[r²SCAN] HfZrMo2N4 (hafnium zirconium molybdenum nitride) (P2/m, #10): mean atomic volume = 11 Å^3/atom
[PET-OMat-S (machine-learned potential)] PtGaGe (platinum gallium germanide) (F-43m, #216): vL (polycrystal) = 3.682 km s⁻¹, transverse sound velocity vt of the polycrystalline aggregate = 1.424 km s⁻¹, Debye temperature ΘD from the average sound velocity = 182.3 K
[vdW-DF-cx] intermetallic ScNbFe4 (F-43m, #216): formation energy from the elements = -0.2 eV per atom
[r²SCAN] Ag2HgGeSe3Te (Cm): shortest Ag–neighbor distance in the first coordination shell = 2.619 angstrom, distance from silver to the furthest atom in its first coordination sphere = 2.787 angstrom
[HSE] SrNi2As2 (strontium nickel arsenide) (P-3m1, #164): mean atomic volume = 19 Å^3/atom
[PET-OMat-S (machine-learned potential)] Y4Zr3TaAs4 (yttrium zirconium tantalum arsenide) (C2/m, #12): K0 = 94 GPa
[GGA-PBEsol] intermetallic Mn5Ga (Cmmm, #65): density of states within about 0.2 eV of the Fermi energy = 0.991 states/eV per atom, electron spin polarization in an energy window around EF = 38.29 %, G_VRH = 100.9 GPa, Young's modulus E in the Hill approximation = 263.4 GPa, largest single-site spin moment (m_max) = 2.633 Bohr magnetons, Poisson's ratio (Voigt–Reuss–Hill average) = 0.305
[GGA-PBEsol] MgCdPt2In2 (P-4m2) (remark: without LO-TO splitting): highest optical phonon frequency at Γ = 244 cm-1
[HSE] intermetallic TiRhAg2Al8 (P422, #89) (remark: doubtful: it includes the strain energy of another functional's geometry): formation energy from the elements = -0.2 eV per atom
[PBEsol+DMFT] L12 VPt3: largest local d moment surviving at long times in the paramagnet = 1.369 Bohr magnetons, maximum instantaneous local moment of a d shell = 2.223 Bohr magnetons, mass enhancement factor = 2.102
[r²SCAN] fluorite cadmium difluoride (Fm-3m, #225) (remark: doubtful: two programs disagree under PBEsol): lattice thermal conductivity (κxx + κyy + κzz)/3 at 300 K = 4.537 W/m·K, isotopically pure lattice thermal conductivity κ_pure at 300 K, averaged over x, y and z = 4.550 W/m·K [experiment: thermal conductivity 4.3 W/(m K) (300 K)]
[GGA-PBEsol] intermetallic Al6ZrSn (Amm2, #38): mean atomic volume = 18 Å^3/atom
[r²SCAN] ZnIn2SnN4 (zinc indium tin nitride) (I-4, #82), applied [100]–[001] shear of +4.5%: mean NN distance = 2.081 angstrom, shortest Zn–neighbor distance in the first coordination shell = 2.042 angstrom, distance from zinc to the furthest atom in its first coordination sphere = 2.076 angstrom
[GGA-PBEsol] Na2SnSTe2 (P3m1, #156): formation energy from the elements = -0.5 eV per atom
[HSE06+D3(BJ)] Nb3Te2 (I4/mmm) (remark: without LO-TO splitting): highest optical phonon frequency at Γ = 290 cm-1
[HSE] SrCuH3 (strontium copper hydride) (Cmc21, #36), under 5 GPa pressure: theoretical band-gap energy = 2.2 eV
[HISS] Ga4BNP4 (R3m, #160): conduction-band effective mass = 0.23 m0
[GGA-PBEsol] ZrTi2Pt3Si3 (zirconium titanium platinum silicide) (P3m1, #156): mean atomic volume = 17 Å^3/atom
[r²SCAN+rVV10] Cd3Mn2SeTe4 (I-4m2, #119) (remark: not the ground state; doubtful): conduction-band effective mass = 0.09 m0
[GGA-PBEsol] CsAlS2 (cesium aluminum sulfide) (C2/c, #15), uniaxial strain ε = +2.4% along [010]: total (electronic + ionic) dielectric constant = 8
[non-SCC DFTB (tight binding)] beta-cristobalite SiO2 (I-42d), -2% uniaxial strain along [110]: energy relative to the unstrained structure = 0.836 meV atom⁻¹, σ_uniaxial (tensile > 0) = -0.945 GPa
[r²SCAN] A15 Nb3Sb, ε_biax = +1.2% in the (110) plane: mean atomic volume = 19 Å^3/atom [experiment: unstrained Nb3Sb (Pm-3n): volume 18.24 Å³/atom (diffraction)]
[PET-OMAD-S (machine-learned potential)] BaMg2AgSi (barium magnesium silver silicide) (I4mm, #107): elastic tensor component C44 = 26.11 GPa, Poisson's ratio (Voigt–Reuss–Hill average) = 0.265, vL (polycrystal) = 4.149 km s⁻¹, transverse sound velocity vt of the polycrystalline aggregate = 2.347 km s⁻¹, Debye temperature ΘD from the average sound velocity = 267.5 K
[rVV10] ZrPtS3Te (P3m1, #156), ε_biax = +0.5% in the (0001) plane: energy relative to the unstrained structure = 0.476 meV atom⁻¹, mean in-plane stress σ∥ (positive = tensile) = 0.682 GPa
[DD-r²SCANH] Li4SrSb2 (R-3m): theoretical band-gap energy = 1.5 eV
[MACE-MPA-0 (machine-learned potential)] TaMoCo2 (Cmmm): G_VRH = 77.69 GPa, Young's modulus E in the Hill approximation = 209.6 GPa, Poisson's ratio (Voigt–Reuss–Hill average) = 0.349, vL (polycrystal) = 5.281 km s⁻¹, transverse sound velocity vt of the polycrystalline aggregate = 2.542 km s⁻¹, Debye temperature ΘD from the average sound velocity = 356.1 K
[r²SCAN] MgCdHg2Te4 (Cm) (remark: without LO-TO splitting): highest optical phonon frequency at Γ = 247 cm-1
[r²SCAN] MgHgS2 (magnesium mercury sulfide) (R3m, #160), under 3 GPa pressure: lowest optical phonon frequency at Γ (imaginary shown as negative) = 39.23 cm-1, lattice thermal conductivity (κxx + κyy + κzz)/3 at 300 K = 2.256 W/m·K, lattice thermal conductivity κ⊥ (normal to c) at 300 K = 3.014 W/m·K, lattice thermal conductivity parallel to c (300 K) = 0.740 W/m·K, isotopically pure lattice thermal conductivity κ_pure at 300 K, averaged over x, y and z = 2.282 W/m·K
[r²SCAN] Cu2GeSTe2 (Imm2, #44), uniaxial strain ε = +3% along [001]: density of states within about 0.2 eV of the Fermi energy = 0.259 states/eV per atom, energy relative to the unstrained structure = 2.431 meV atom⁻¹, σ_uniaxial (tensile > 0) = 1.144 GPa
[r²SCAN] Ca2AuO2Br (R-3m, #166), ε_biax = -4.5% in the (0001) plane (remark: without LO-TO splitting): highest optical phonon frequency at Γ = 613 cm-1
[r²SCAN] Y2ScInN4 (yttrium scandium indium nitride) (Cmmm, #65), under 2 GPa pressure: a = 6.670 angstrom, b lattice parameter = 9.485 angstrom, c-axis lattice parameter = 3.358 angstrom, crystal density = 6.153 g/cm3, mean NN distance = 2.325 angstrom, shortest Y–neighbor distance in the first coordination shell = 2.369 angstrom
[GGA-PBEsol] intermetallic K5AuBi2 (R-3m, #166): lowest optical phonon frequency at Γ (imaginary shown as negative) = 25.89 cm-1